[DFT-HSE06] Al8 Cu1 Ru3(010) slab (#71), 4.2 Å thin film (remark: doubtful: it includes the strain energy of another functional's geometry): surface energy = 1.72 J m⁻²
[mTASK] As2 Ga5 P3(100) slab (#44), 7.8 Å thin film: calculated Eg = 2.09 eV; vs experiment: bulk GaAs0.4P0.6 (alloy, F-43m): band gap = 2.1 eV (300 K)
[DFT-HSE06] Ca1 Y2 Zn2(100) slab (#127), 12.3 Å thin film: calculated Eg = 0.00 eV
[PET-MAD-S 1.6 (machine-learned potential)] SrAgBi (F-43m), (110) surface, 7.5 Å film: surface energy = 0.60 J m⁻²
[PET-OMat-S (machine-learned potential)] B3 C2 Hf15 N10 (#8), dopants far apart: defect–defect interaction energy (negative if attractive) = 0.038 eV
[HSE03] φ-AgIn2, W_Ag center, 1 in every 8 substituted: average DOS within approximately ±0.4 eV of the Fermi level = 0.450 states/eV per atom
[DFT-HSE06] Li3PrSb2 (P-3m1): average DOS within approximately ±0.2 eV of the Fermi level = 0.602 states/eV per atom, DOS spin polarization near EF = 85.97 %, highest spin magnetic moment among all atomic sites = 2.232 Bohr magnetons
[mBEEF] Ca4 La1 S1 Te7 Y3 (#8), dopants far apart (remark: doubtful: it includes the strain energy of another functional's geometry): defect–defect interaction energy (negative if attractive) = 0.038 eV
[HISS] Ag1 Lu1 Sn1(10-10) slab (#186), 8.0 Å thin film: WF = 4.47 eV
[DFT-r2SCAN] Al5 As5 Ga1 Sb1 (#6), Se_As center (site 5 of 5), 1 in every 20 substituted: lattice constant a = 7.059 Å, b lattice parameter = 4.063 Å, c = 9.984 Å, average bond length at the dopant site (4 nearest neighbors) = 2.581 Å, relative change in volume per atom = 0.072 %
[MACE-MPA-0 (machine-learned potential)] Cr5MnRh6 (Cmmm), Fe substituting for Cr (site 3 of 3), 1 in 15 (remark: not the ground state): substitution energy = -0.05 eV
[r²SCAN+rVV10] K2AlH5 (P4/mmm), Sn substituting for Al, 1 in 4 (remark: doubtful: the moment doesn't fit the electron count, so bands are partly filled on this k-mesh): net spin magnetic moment per cell = 0.556 Bohr magnetons, highest spin magnetic moment among all atomic sites = 0.055 Bohr magnetons
[SevenNet-0 (machine-learned potential)] Cu2 In1 Pd2 Sn1 (#107): bulk modulus B0 = 103 GPa
[DFT-HSE06] NbRu2Al (Fm-3m), Pd substituting for Al, 1 in 8: average DOS within approximately ±0.4 eV of the Fermi level = 0.309 states/eV per atom
[r²SCAN+SOC] Ba2 Ca1 Sr1 (#216) (remark: doubtful): average vF = 2.055 10⁵ m/s
[DFT-HSE06] C1 Ge1 Si5 Sn1 (#82): calculated Eg = 1.05 eV